{"compound": "B1 PbS", "method": "MS2", "volume per atom [A^3/atom]": 26.2, "expt.": "volume 25.86 Å³/atom (120 K, diffraction)"}
{"compound": "LiOH", "space_group": "P4/nmm", "method": "revPBE", "remark": "it relaxed far from the starting structure", "volume per atom [A^3/atom]": 12.1, "expt.": "volume 9.08 Å³/atom (diffraction)"}
{"compound": "α-Zr", "space_group": "P63/mmc", "method": "r²SCANh", "volume per atom [A^3/atom]": 23.6, "expt.": "volume 23.28 Å³/atom (diffraction)"}
{"compound": "EuTiO3", "space_group": "Pm-3m", "method": "RPBE", "volume per atom [A^3/atom]": 12.4, "expt.": "volume 11.91 Å³/atom (diffraction)"}
{"compound": "orthorhombic GeS2", "method": "HSE06", "remark": "it relaxed far from the starting structure", "volume per atom [A^3/atom]": 28.8, "expt.": "volume 24.82 Å³/atom (diffraction)"}
{"compound": "zircon-type YVO4", "method": "B3LYP", "volume per atom [A^3/atom]": 13.6, "expt.": "volume 13.28 Å³/atom (diffraction)"}
{"compound": "RbSb", "space_group": "P212121", "method": "AM05", "volume per atom [A^3/atom]": 43.6, "expt.": "volume 42.17 Å³/atom (diffraction)"}
{"compound": "hexagonal Hf5Sn3", "space_group": "P6_3/mcm", "method": "PET-OMat (a learned potential that was trained on PBE), at its own relaxed structure and not DFT's", "volume per atom [A^3/atom]": 22.1, "expt.": "volume 21.79 Å³/atom (diffraction)"}
{"compound": "tetragonal Ti2Ag", "space_group": "I4/mmm", "method": "vdW-DF-cx", "volume per atom [A^3/atom]": 16.7}
{"compound": "perovskite KCuF3", "space_group": "I4/mcm", "method": "r²SCAN0", "volume per atom [A^3/atom]": 13.1, "expt.": "volume 13.48 Å³/atom (diffraction)"}
{"compound": "orthorhombic Mg10Si3O14(OH)4", "space_group": "Pnn2", "method": "B3LYP", "volume per atom [A^3/atom]": 9.0, "expt.": "volume 8.94 Å³/atom (diffraction)"}
{"compound": "orthorhombic Mn3B4", "space_group": "Immm", "method": "vdW-DF-cx", "volume per atom [A^3/atom]": 7.8, "expt.": "volume 8.24 Å³/atom (diffraction)"}
{"compound": "orthorhombic K2O2", "space_group": "Cmce", "method": "LAK", "volume per atom [A^3/atom]": 18.8, "expt.": "volume 19.10 Å³/atom (diffraction)"}
{"compound": "monoclinic Hg2SO4", "space_group": "P2/c", "method": "vdW-DF3-opt2", "volume per atom [A^3/atom]": 17.0, "expt.": "volume 16.59 Å³/atom (295 K, diffraction)"}
{"compound": "perovskite KCoF3", "method": "PBEsol, at 300 K with vibrations, on the crystal relaxed again in that", "volume per atom [A^3/atom]": 13.4, "expt.": "volume 13.49 Å³/atom (diffraction)"}
{"compound": "cubic PtAs2", "space_group": "Pa-3", "method": "r²SCAN+D3", "volume per atom [A^3/atom]": 17.8, "expt.": "volume 17.71 Å³/atom (diffraction)"}
{"compound": "spinel LiTi2O4", "space_group": "Fd-3m", "method": "revPBE", "volume per atom [A^3/atom]": 11.0, "expt.": "volume 10.55 Å³/atom (diffraction)"}
{"compound": "monoclinic Sn2P2Se6", "space_group": "P2_1/c", "method": "BEEF-vdW", "volume per atom [A^3/atom]": 28.0, "expt.": "volume 25.23 Å³/atom (diffraction)"}
{"compound": "tetragonal Gd2CuO4", "space_group": "I4/mmm", "method": "PBE", "volume per atom [A^3/atom]": 13.1, "expt.": "volume 12.75 Å³/atom (diffraction)"}
{"compound": "hexagonal La2O3", "space_group": "P-3m1", "method": "PBEsol, at 300 K with vibrations, on the crystal relaxed again in that", "volume per atom [A^3/atom]": 16.2, "expt.": "La2O3 (Ia-3): volume 18.62 Å³/atom (diffraction)"}
{"compound": "orthorhombic Ni2Si", "space_group": "Pnma", "method": "revTPSS", "volume per atom [A^3/atom]": 10.5, "expt.": "volume 10.87 Å³/atom (diffraction)"}
{"compound": "Ni3(BO3)2 kotoite", "method": "r²SCAN+D4", "volume per atom [A^3/atom]": 9.0, "expt.": "volume 9.07 Å³/atom (diffraction)"}
{"compound": "AuCu3-type UAl3", "method": "PBE", "volume per atom [A^3/atom]": 19.5, "expt.": "volume 19.23 Å³/atom (diffraction)"}
{"compound": "orthorhombic PbB4O7", "space_group": "Pmn2_1", "method": "revPBE+D3", "volume per atom [A^3/atom]": 8.7, "expt.": "volume 8.58 Å³/atom (293 K, diffraction)"}